compound  symmetry  system  functional  result  experiment
MgCdZnO₃  P3m1  -  r2SCAN+D3(BJ)  calculated largest energy gap near the Fermi level 0.429 eV; calculated energy gap between occupied and unoccupied states 0.429 eV  -
GeSi₅N₈  I-4  neutral silicon-site vacancy (V_Si) (site 2 of 2), 28-atom supercell  HSE06 hybrid DFT  calculated largest energy gap near the Fermi level 2.586 eV; calculated energy gap between occupied and unoccupied states 1.352 eV; net spin magnetisation per cell 4 μB; largest atomic spin magnetic moment 0.513 μB  -
GaAl₆P₅As₂  R3m  -  DFT (PBEsol)  calculated largest energy gap near the Fermi level 1.167 eV; calculated energy gap between occupied and unoccupied states 1.167 eV  -
Sr2GaSbO6  P4/mbm  Si substituting for Ga, 1 in 4  TPSS  calculated largest energy gap near the Fermi level 0.708 eV; calculated energy gap between occupied and unoccupied states 0.000 eV  undoped Sr2GaSbO6 (B-site ordered tetragonal double perovskite, I4/m): band gap 3.83 eV (powder, 300 K, diffuse reflectance)
alpha-cristobalite SiO₂  -  neutral oxygen-site vacancy (V_O), 24-atom supercell  HSE06@PBE  calculated largest energy gap near the Fermi level 7.090 eV; calculated energy gap between occupied and unoccupied states 7.090 eV  undoped SiO2 (phase not stated): band gap 9.0 eV (300 K)
WMoO₆  Amm2  tantalum at the molybdenum position (Ta_Mo), 1-in-4 replacement  WC  calculated largest energy gap near the Fermi level 1.177 eV; calculated energy gap between occupied and unoccupied states 0.000 eV  -
MgSn2O3  P21/m  -  r2SCANh  calculated largest energy gap near the Fermi level 1.518 eV; calculated energy gap between occupied and unoccupied states 1.518 eV  -
chalcopyrite CdSnP₂  I-42d  -  DFT (PBEsol)  calculated largest energy gap near the Fermi level 0.360 eV; calculated energy gap between occupied and unoccupied states 0.360 eV  band gap 1.17 eV (chalcopyrite, 298 K, direct)